Computed values

Formula	Space group	Case	Functional	Remark	Volume [Å³/atom]	measured
ScAgCu2F8	I-4	+1.2% biaxial strain in the (001) plane	MACE-MPA-0 (machine-learned potential)	-	13.0	-
Ga5AlN3P3	P3m1, no. 156	-	DFT-r2SCAN	-	15.4	-
C2ClNO	P-1, no. 2	external pressure of 1 GPa	rev-vdW-DF2	-	15.6	-
Hg2Mg2SSe3	P3m1, no. 156	-	DFT-r2SCAN	-	27.0	-
VPd5	Cmmm	-2.4% biaxial strain in the (100) plane	MEAM (force field)	-	14.4	-
FeNi4Zn2Sn	P4/mmm	-	DFT-PBEsol	not the ground state	12.3	-
monoclinic SrBiO3	-	+1.5% equibiaxial strain in (010)	PET-OMAD-S (machine-learned potential)	-	15.6	unstrained SrBiO3 (P21/c): volume 15.38 Å³/atom (diffraction)
Sr2IrPt3In4	P-4m2, no. 115	external pressure of 6 GPa	PET-OMAD-S (machine-learned potential)	-	21.1	-
Cd7Cu	Cmmm, no. 65	-	DFT-PBEsol	-	19.8	-
In3Ga4P3Sb4	R3m, no. 160	+0.75% uniaxial deformation along [0001]	DFT-r2SCAN	-	27.7	-
corundum-type gallium oxide	-	-	DFT-HSE06	-	9.7	Ga2O3 (C2/m): volume 10.44 Å³/atom (273 K, diffraction)
rock-salt uranium antimonide	-	-	DFT-PBEsol	-	28.3	volume 29.85 Å³/atom (diffraction)
LaHg2Zn	Fm-3m	-	PET-MAD-S 1.6 (machine-learned potential)	-	23.5	-
Hg2Zn5S7	I-4m2, no. 119	-	DFT-HSE06	-	21.5	-
Pb3MgSe4	R-3m, no. 166	-	DFT-PBEsol	-	26.4	-
Ag5Cu2Au	Pm, no. 6	-	DFT-r2SCAN	-	16.0	-
In3Ag2Co2Sb3	P3m1, no. 156	-2.4% uniaxial deformation along [1-100]	HSEsol+SOC	-	20.3	-
Mg4AuCu2Ga	R-3m, no. 166	-	DFT-PBEsol	-	16.4	-
PbTaNO2	P4mm	-	SevenNet-l3i5 (machine-learned potential)	-	14.3	-
1T-HfS2	P-3m1	+2% uniaxial strain along [0001]	CHGNet 0.3.0+D3(BJ) (machine-learned potential)	-	22.1	-
Hf2Ti2SnS10	C2/m, no. 12	-	rev-vdW-DF2	-	21.1	-
Pt2Co7Ni	P3m1, no. 156	external pressure of 20 GPa	DFT-PBEsol	-	10.8	-
TiRuAl5	P4/mmm, no. 123	-3% equibiaxial strain in (001)	rMS-RPBEl	-	15.7	-
BiNi2GaO6	R3, no. 146	-1.2% equibiaxial strain in (11-20)	HSEsol	-	10.2	-
Ta3NbN4	Imm2, no. 44	+1% equibiaxial strain in (010)	DFT-r2SCAN	-	11.0	-
tetragonal strontium titanate	-	external pressure of 3 GPa	DFT-r2SCAN	-	11.8	SrTiO3 (I4/mcm) at ambient pressure: volume 11.84 Å³/atom (diffraction)
In2GaAlN4	Imm2, no. 44	-1% equibiaxial strain in (001)	DFT-r2SCAN	-	13.2	-
Rh5Ni	P-3m1, no. 164	-	optPBE-vdW	-	13.7	-
LaPd2	Fd-3m	-	DFT-PBEsol	doubtful: two programs disagree under PBEsol	19.4	-
IrMn	P4/mmm	-	DFT-HSE06	doubtful	14.5	volume 13.53 Å³/atom (diffraction)
Pb2Sc2O5	P4/mmm, no. 123	-	DFT-r2SCAN	-	14.8	-
Ba2MgSeO6	Fm-3m, no. 225	-	DFT-r2SCAN	-	12.6	-